Calculated properties

formula  space group  functional  remark  formation enthalpy [eV atom⁻¹]  observed
BaTi5O11  P21/c  revPBE+D3  -  -3.00  -
YCu2  Imma  optB86b-vdW  -  -0.29  -
orthorhombic GeS  Pnma  rev-vdW-DF2  -  -0.34  formation enthalpy = -69 kJ/mol (298 K)
Ru3Sn7  Im-3m  PET-OMat (a learned potential that was trained on PBE), at its own relaxed structure and not DFT's  -  -0.19  -
ω-WB2  -  revTPSS  -  -0.38  -
MoSi2-type Hf2Cu  I4/mmm  PET-OMATPES (a learned potential that was trained on r2SCAN), at its own relaxed structure and not DFT's  -  -0.15  -
BiO(IO3)  Pca21  rev-vdW-DF2  -  -0.88  -
CsBa2SnS4Cl  P21/c  SCAN  -  -1.83  -
α-SrSiO3  C2/c  revTPSS  -  -3.07  formation enthalpy = -390.4 kcal/mol (298 K)
zinc-blende ZnS  F-43m  vdW-DF-cx  -  -0.83  formation enthalpy = -203 kJ/mol (zinc blende, 298 K)
K2Zn(CN)4  Fd-3m  B3LYP  -  -0.27  formation enthalpy = -100 kJ/mol (298 K)
GaV4S8  F-43m  revPBE+D3  -  -0.99  -
MnP-type IrSi  -  vdW-DF3-opt2  -  -0.66  formation enthalpy = -127.6 kJ/mol (powder, high-temperature mixing calorimetry)
Cs2ZnSn3Se8  P212121  BLYP  it relaxed far from the starting structure  -0.70  -
Ag7AsS6  P213  rVV10  -  -0.08  formation enthalpy = -201 kJ/mol (by electromotive force measurements)
Ba3P3O10Cl  Pca21  GGA-PBE  -  -2.70  -
CsNbB2O6  Pmn21  BEEF-vdW  -  -2.54  -
Ba2YInTe5  Cmc21  HSEsol  -  -1.53  -
K2EuSiSe5  P21/c  rVV10  -  -1.10  -
jeppeite (K2Ti6O13)  -  BEEF-vdW  -  -2.95  -
BiVO2(SeO3)2  P21/c  LAK  -  -1.47  -
barite-type KClO4  -  RPBE  -  -0.50  formation enthalpy = -432.8 kJ/mol, or -0.7476 eV/atom (298.15 K)
YGa  Cmcm  BEEF-vdW, with its ensemble's spread  -  -0.65  formation enthalpy = -140 kJ/mol (powder, high-temperature direct synthesis calorimetry)
Sc5Ga3  P63/mcm  BLYP  -  -0.49  formation enthalpy = -475 kJ/mol (give or take 0.021, by high-temperature direct synthesis calorimetry)